compound; space group; functional; remark; result; measured
MgBeB; F-43m; DFT-PBE; -; "shear modulus G 18 GPa; Young modulus 52 GPa"; -
Li2SrSiO4; I-42m; DFT-r2SCAN; -; "density ρ 3.62 g/cm3; energy relative to competing phases 10 meV per atom; E_coh per atom 5.51 eV/atom"; -
PbAs2O6; P-31m; DFT-HSE06; -; magnetization M 0.00 μB per atom; -
Rb2KAgF6; P21/c; DFT-r2SCAN; -; magnetization M 0.00 μB per atom; -
Na5AuO3; Cccm; DFT-r2SCAN; -; volume 14.3 Å^3/atom; -
CaHfS3; Pnma; DFT-HSE06; -; calculated energy gap 2.32 eV; -
SOCl2·H2O; P21; r²SCAN+D4; -; density ρ 1.91 g/cm3; -
Mn3Fe2WO9; P63cm; DFT-r2SCAN; -; energy relative to competing phases 65 meV per atom; -
skutterudite CoSb3; -; DFT-r2SCAN; -; volume 23.2 Å^3/atom; volume 23.69 Å³/atom (diffraction)
Tl2Ag3InTe4; Pmn21; DFT-PBEsol; -; magnetization M 0.00 μB per atom; -
alpha-MnMoO4; -; DFT-r2SCAN; -; ΔH_f -2.13 eV/atom; formation enthalpy -284.8 kcal/mol (298 K, solution calorimetry)
cubic perovskite RbPbCl3; -; DFT-r2SCAN; -; "density ρ 3.67 g/cm3; energy relative to competing phases 57 meV per atom; E_coh per atom 3.19 eV/atom"; -
Tb2Au2Sn; P4/mbm; DFT-PBE; 4f moments left out; magnetization M 0.00 μB per atom; -
LiSiBO4; I-4; the Bethe-Salpeter equation (on r²SCAN's bands); -; "lowest singlet exciton binding energy from the Bethe–Salpeter equation 1.273 eV; energy separation from S_1 to the first bright excitonic state 0.000 meV; total oscillator strength per unit volume of the lowest-energy bright exciton 1.33 per nm³; oscillator strength of the first bright exciton along its strongest polarization direction 2.0 per nm³; ΔE_ST 292.9 meV"; -
BaMnAs2; Imm2; DFT-r2SCAN; -; ΔH_f -0.97 eV/atom; -
Li2BiO3; C2; DFT-r2SCAN; -; volume 11.3 Å^3/atom; -